Computed values

ordered GeZr$_{0.5}$Ti$_{0.5}$O$_{3}$ (No. 123) by SevenNet-l3i5 (machine-learned potential) → lowest q = 0 optical phonon frequency ν$_{opt}$ (minus sign if imaginary) -278.1 cm⁻¹
NbHfO4 (Pmmn), at 8 GPa by DFT (PBEsol) → cell volume per atom 10.2 Å³ per atom
GaAlP2 (P-4m2), -2.4% biaxial strain in the (100) plane by DFT (LDA) → electron band mass 0.39 m₀
CrPb2O5 (C2/m), +0.8% uniaxial strain along [100] by DFT (PBEsol) → lowest q = 0 optical phonon frequency ν$_{opt}$ (minus sign if imaginary) 33.58 cm⁻¹, average high-frequency dielectric constant 5.433, n$_{avg}$ (long-wavelength limit, mean over directions) 2.331; vs experimental value: unstrained CrPb2O5 (phoenicochroite, C2/m): refractive index 2.38 (single crystal, at 589 nm, middle principal value)
EuSnN2 (P3m1) by r2SCAN+rVV10 (remark: doubtful) → density of states N(E) averaged over approximately E$_{F}$ ± 0.2 eV 0.658 states/eV per atom, spin polarization near E$_{F}$ 83.90 %
ordered ScGe$_{0.5}$Sn$_{0.5}$O$_{3}$ (No. 146) by DFT (PBE) → ΔH$_{f}$ -2.37 eV/atom
InN (F-43m) by GFN1-xTB (tight binding) → G$_{VRH}$ 30.83 GPa, E$_{Hill}$ 81.65 GPa, elastic constant C$_{11}$ 110.4 GPa, elastic constant C$_{12}$ 60.94 GPa, elastic constant C$_{44}$ 35.71 GPa, ν$_{H}$ 0.324
OsGe (No. 198), +1.6% biaxial strain in (111), no Poisson relaxation by HSE06@PBE → computed bandgap energy 0.80 eV
ordered W$_{0.5}$Mo$_{0.5}$Se$_{2}$, atomically thin sheet by hybrid DFT (HSE06) → computed minimum direct energy gap 2.092 eV
SnTiO2Se (Pmm2), at 5 GPa by DFT (PBEsol) → cell volume per atom 15.3 Å³ per atom
FePtPdNi (No. 47), -3.6% equibiaxial strain in (001) by DFT (PBEsol) → density of states N(E) averaged over approximately E$_{F}$ ± 0.2 eV 0.808 states/eV per atom, average Fermi velocity 3.124 10⁵ m/s, spin polarization near E$_{F}$ -58.75 %, highest spin moment of any atom 3.183 μ_B
Cd4GeSiO8 (P3m1) by AM05 → cell volume per atom 13.7 Å³ per atom
In$_{2}$Al$_{4}$N$_{5}$Sb (No. 156), +2% biaxial strain in (0001), no Poisson relaxation by rev-vdW-DF2 → density of states N(E) averaged over approximately E$_{F}$ ± 0.4 eV 0.121 states/eV per atom, avg. in-plane stress (+ = tension) 5.693 GPa
ordered In$_{0.5}$Al$_{0.5}$N (No. 160) by PET-OMAD-S (machine-learned potential) → elastic constant C$_{44}$ 59.81 GPa, ν$_{H}$ 0.301, Vickers hardness H$_{V}$ from an empirical formula 11.01 GPa, polycrystalline longitudinal sound velocity 6.842 km s⁻¹, transverse wave speed c$_{T}$ in a polycrystalline solid 3.653 km s⁻¹, Θ$_{D}$ (elastic) 517.9 K
ordered In$_{0.5}$Ga$_{0.5}$S (No. 123) by DFT (PBEsol) → lowest q = 0 optical phonon frequency ν$_{opt}$ (minus sign if imaginary) 68.94 cm⁻¹
Ba2AlTaO6 (P4/mmm) by DFT (PBE) → cell volume per atom 13.2 Å³ per atom
Ta2NbSi6 (C222) by DFT (r2SCAN) → density of states N(E) averaged over approximately E$_{F}$ ± 0.2 eV 0.334 states/eV per atom
TiTaSi$_{4}$ (No. 22), -2% equibiaxial strain in (010) by PET-OMat-S (machine-learned potential) → cell volume per atom 14.0 Å³ per atom
W$_{2}$MoSi$_{6}$ (No. 21), uniaxial [100] strain of +4.5% by DFT (PBEsol) → elastic strain energy 29.53 meV atom⁻¹, uniaxial normal stress (compression negative) 15.10 GPa
LiAgS (No. 216) by PBE+D3(BJ) → B$_{0}$ 61 GPa
Ta$_{2}$Ir$_{3}$Pt$_{3}$B$_{2}$ (No. 99), using the Hf$_{2}$Ir$_{3}$Pt$_{3}$B$_{2}$ cell parameters by DFT (r2SCAN) → density of states N(E) averaged over approximately E$_{F}$ ± 0.2 eV 0.347 states/eV per atom
TiTaCo$_{8}$Cu$_{2}$ (No. 160) by MACE-MPA-0 (machine-learned potential) → cell volume per atom 12.1 Å³ per atom
GaVO$_{4}$ (No. 65), at 15 GPa by SevenNet-l3i5 (machine-learned potential) → cell volume per atom 9.6 Å³ per atom
MgGa2GeN4 (Pmm2) by DFT (PBEsol) (remark: without LO-TO splitting) → maximum zone-center phonon frequency (no LO-TO splitting) 755 cm⁻¹
ordered Sn$_{0.5}$Si$_{0.5}$C (No. 156), -1.5% equibiaxial strain in (0001) by MACE-MPA-0 (machine-learned potential) → elastic strain energy 6.256 meV atom⁻¹, avg. in-plane stress (+ = tension) -4.960 GPa
Ga$_{2}$PBi (No. 160) by PBE+D3 → density of states N(E) averaged over approximately E$_{F}$ ± 0.2 eV 0.165 states/eV per atom, average Fermi velocity 4.406 10⁵ m/s
Zn$_{3}$S$_{2}$Te (No. 156), +2% biaxial strain in (0001), no Poisson relaxation by DFT (PBEsol) → computed bandgap energy 0.33 eV
SnSi$_{2}$C$_{3}$ (No. 44) by PET-MAD-S 1.6 (machine-learned potential) → B$_{0}$ 188 GPa
PtP$_{2}$ (No. 164) by PBE+D3(BJ) → cell volume per atom 14.5 Å³ per atom; vs experimental value: PtP2 (Pa-3): volume 15.40 Å³/atom (diffraction)
TaWAs$_{2}$ (No. 25), -1.2% equibiaxial strain in (100) by DFT (r2SCAN) → cell volume per atom 16.5 Å³ per atom
Pt$_{2}$Al$_{3}$ (No. 164) by DFT (r2SCAN) → cell volume per atom 15.9 Å³ per atom
WS$_{3}$ (No. 129) by DFT (r2SCAN) (remark: doubtful: it includes the strain energy of another functional's geometry) → ΔH$_{f}$ -0.14 eV/atom